Calculated properties

* rhombohedral BaHfBi2 (R-3m, No. 166), (0001) in-plane biaxial strain of -1%: DFT-r2SCAN lowest q = 0 optical phonon frequency ν_opt (minus sign if imaginary) 71.81 cm-1
* trigonal MgCd2S3 (P3m1, No. 156), (0001) in-plane biaxial strain of +3.6%: DFT-PBEsol lowest q = 0 optical phonon frequency ν_opt (minus sign if imaginary) 39.82 cm-1, Tr(κL)/3 at 300 K 10.13 W/(m K), lattice thermal conductivity perpendicular to the c axis at 300 K 11.60 W/(m K), phonon thermal conductivity along the c-axis at 300 K 7.204 W/(m K), directionally averaged lattice thermal conductivity at 300 K without isotope scattering 10.44 W/(m K)
* tetragonal YAgAu2 (P4/mmm, No. 123): TM ΔEf -0.38 eV per atom
* Cd4MgS5 (I-4m2): r2SCAN+SOC volume 24.8 Å3/atom
* tetragonal TiAu4 (I4/m, No. 87): DFT-PBEsol lowest q = 0 optical phonon frequency ν_opt (minus sign if imaginary) 72.36 cm-1
* rhombohedral SiSbTe3 (R-3, No. 148): optPBE-vdW mh* (harmonic average over directions) 0.638 m_0
* ScPdIn5 (P4/mmm): DFT-HSE06 volume 22.4 Å3/atom
* tetragonal ordered Sn0.5Ge3.5C (I-4m2, No. 119), (100) in-plane biaxial strain of +1%: DFT-r2SCAN (remark: without LO-TO splitting) top zone-centre optical mode 507 cm-1
* monoclinic Ga2STe2 (Cc, No. 9): GAM ΔEf -0.41 eV per atom
* monoclinic Mg2Zn4S3Se3 (P2/m, No. 10): DFT-r2SCAN calculated smallest direct gap 0.622 eV
* monoclinic K2Ag2ThS4 (C2/m, No. 12), -1.6% [100] uniaxial strain: TASK calculated energy gap 2.72 eV
* Cd2Fe3Si (R-3m), +2.4% biaxial strain in the (0001) plane: DFT-PBEsol (remark: doubtful) E_strained − E_unstrained 12.04 meV/atom
* NaCl, +2.4% biaxial (110) strain at constant perpendicular cell length: DFT-PBEsol (remark: without LO-TO splitting) top zone-centre optical mode 153 cm-1 [experiment: NaCl (Fm-3m): highest zone-centre phonon 164 cm⁻¹ (film, far-infrared transmission)]
* rhombohedral ScInSe2 (R3m, No. 160): DFT-PBEsol volume 24.3 Å3/atom
* monoclinic PdPtGe2S4Se2 (Cm, No. 8): rVV10 calculated energy gap 0.78 eV
* tetragonal B3N2As (I-4m2, No. 119): HSE12s calculated smallest direct gap 1.974 eV
* rock-salt TaC (Fm-3m), -1% biaxial strain in the (110) plane: DFT-HSE06 lowest q = 0 optical phonon frequency ν_opt (minus sign if imaginary) 569.4 cm-1
* tetragonal CdZn2S3 (I-4m2, No. 119): DFT-PBEsol volume 20.9 Å3/atom
* tetragonal WCoCuAl (P4mm, No. 99): EAM (force field) (remark: doubtful: it relaxed to a cell whose proportions differ from the given one's by over 8%; without LO-TO splitting) top zone-centre optical mode 286 cm-1
* rhombohedral Ba3Bi4O9 (R32, No. 155): DFT-r2SCAN lowest q = 0 optical phonon frequency ν_opt (minus sign if imaginary) 16.27 cm-1, relative permittivity εr (electronic contribution, averaged over directions) 5.131, n∞ (orientational average) 2.265, optical birefringence (extraordinary minus ordinary) -0.126
* CaAl2C2 (P-3m1): TASK electron band mass 0.38 m_0
* tetragonal AgHg2InS4 (I-42m, No. 121): MACE-MPA-0+D3(BJ) (machine-learned potential) ΔEf -0.34 eV per atom
* Li3TbBi2 (P-3m1): DFT-r2SCAN (remark: without LO-TO splitting) top zone-centre optical mode 367 cm-1
* tetragonal YScIn2N4 (P4mm, No. 99), (001) in-plane biaxial strain of -1%: DFT-HSE06 cell parameter a 3.293 Å, unit cell dimension c 9.311 Å, D_calc 6.902 g cm⁻³, average nearest-neighbour interatomic distance 2.273 Å, shortest Y–neighbor distance in the first coordination shell 2.331 Å, maximum first-shell Y–neighbour separation r_max 2.406 Å